First-principles data

Experimentally, BP (F-43m) has a smallest direct gap of 4.25 eV (film, photo- and electroreflectance). With HSE06, we obtain for BP [Fmm2] a computed direct gap Eg,dir of 1.297 eV.
When SrHfO3 (Pnma) is measured, the band gap is 6.1 eV (film, spectroscopic ellipsometry). Calculations on SrHfO3 [P4/mbm] with HSE06@PBE yield a computed direct gap Eg,dir of 5.705 eV.
In the lab, unstrained SrTiO3 (cubic perovskite, Pm-3m) shows a smallest direct gap of 3.75 eV (Γ-Γ). Calculations on SrTiO3 [R3m] (lattice parameters set to BaTiO3 values) with HSE06 yield a computed direct gap Eg,dir of 4.508 eV.
Calculations on CaCdSi2O6 [C2/c] with PBE+D3(BJ) yield a computed direct gap Eg,dir of 3.767 eV.
Calculations on MgPbSSe [P3m1] (lattice parameters set to MgCdSSe values) with HSE06@PBE yield a computed direct gap Eg,dir of 1.708 eV.
Calculations on SnGeBi2Te5 [R3m] (+4.5% [1-100]/[0001] shear strain) with optB88-vdW yield a computed direct gap Eg,dir of 0.391 eV.
Calculations on LaYAl2O6 [Fm-3m] with PBEsol yield a computed direct gap Eg,dir of 3.048 eV.
In the lab, HfO2 (monoclinic, P21/c) shows a smallest direct gap of 5.61 eV (powder, 300 K, diffuse reflectance). With PBE0@PBE, we obtain for rutile HfO2 a computed direct gap Eg,dir of 6.444 eV.
Experimentally, SiO2 (P42/mnm) has an optical gap of 8.75 eV (single crystal, 290 K, optical absorption threshold). Calculations on quartz (SiO2) [P3221] with r2SCAN yield a computed direct gap Eg,dir of 6.884 eV.
With GW (G₀W₀@PBE), we obtain for Pb2ZrTiO6 [P4/mmm] a computed direct gap Eg,dir of 2.589 eV.
Measurements on AlN (F-43m) find a smallest direct gap of 5.93 eV (film, spectroscopic ellipsometry). With LDA (VWN), we obtain for AlN [F-43m] a computed direct gap Eg,dir of 4.333 eV.
With PBE+D3(BJ)-ATM, we obtain for NaLiO2 [P3m1] a computed direct gap Eg,dir of 1.930 eV.
With r2SCAN, we obtain for Cd4Se3Te [P3m1] a computed direct gap Eg,dir of 0.562 eV.
Calculations on NaSrIn3P4 [P-43m] with HSE06@PBE yield a computed direct gap Eg,dir of 0.949 eV.
In experiments on LiNbO3 (R3c), the smallest direct gap is 3.9 eV (single crystal, 298 K, direct transition). Calculations on paraelectric LiNbO3 [R-3c] with PW91 yield a computed direct gap Eg,dir of 2.691 eV.
With PBEsol0, we obtain for CaIn2Si2O8 [P-3c1] a computed direct gap Eg,dir of 5.121 eV.
As measured, unstrained SiC (cubic, F-43m) has a smallest direct gap of 6.0 eV (300 K). With GW (G₀W₀@PBEsol), we obtain for 2H-SiC [P63mc] (+1.5% (10-10) biaxial strain) a computed direct gap Eg,dir of 4.913 eV.
With HSE06, we obtain for CuInO2 [Pna21] (external pressure of 8 GPa) a computed direct gap Eg,dir of 1.607 eV.
When unstrained CdSnO3 (ilmenite, R-3) is measured, the band gap is 3.07 eV. With PBE0@PBE, we obtain for ilmenite CdSnO3 (+3% axial strain in the [0001] direction) a computed direct gap Eg,dir of 3.547 eV.
As measured, Tl2As2SnS6 (P-3) has a band gap of 1.68 eV (powder, diffuse reflectance). Calculations on Tl2As2SnS6 [P-3] with HSE06@PBE yield a computed direct gap Eg,dir of 1.780 eV.
With PBE0, we obtain for PbGeSSe [Pm] a computed direct gap Eg,dir of 1.852 eV.
With PBE, we obtain for SiGe [P3m1] a computed direct gap Eg,dir of 0.675 eV.
With HSE06@PBE, we obtain for a 2D sheet of WMoS4 (uniaxial strain εyy = +1.5%, y in-plane and ⊥ shortest lattice vector) a computed direct gap Eg,dir of 2.338 eV.
Calculations on Cd4S3Te [Amm2] with PBE yield a computed direct gap Eg,dir of 0.228 eV.
With r2SCAN, we obtain for YSc2Ga2N5 [R3m] (lattice parameters set to YSc2In2N5 values) a computed direct gap Eg,dir of 1.959 eV.
Calculations on CdZnO2 [P3m1] with B3LYP+D4 yield a computed direct gap Eg,dir of 1.847 eV.
Calculations on CaAl2TiO6 [R32] with GW (G₀W₀@PBE) yield a computed direct gap Eg,dir of 3.761 eV.
Calculations on natroxalate (NaCO2) (+1% [010] uniaxial strain, lateral dimensions fixed) with HSE06@PBE yield a computed direct gap Eg,dir of 5.228 eV.
With GLLB-SC, we obtain for YAlO3 [Imma] (+2% (001) biaxial strain) a computed direct gap Eg,dir of 7.986 eV.
In experiments on unstrained Ca3GeO (Imma), the band gap is 0.8 eV (powder, diffuse reflectance). Calculations on Ca3GeO [Pm-3m] (lattice parameters set to Ca3PbO values) with HSE06 yield a computed direct gap Eg,dir of 0.650 eV.
Experiment gives ZnS (P63mc) a band gap of 3.91 eV (2H, 2 K, gap at Gamma). With PBE, we obtain for wurtzite ZnS a computed direct gap Eg,dir of 2.223 eV.
With r2SCAN, we obtain for MgCd2S3 [P63mc] a computed direct gap Eg,dir of 2.134 eV.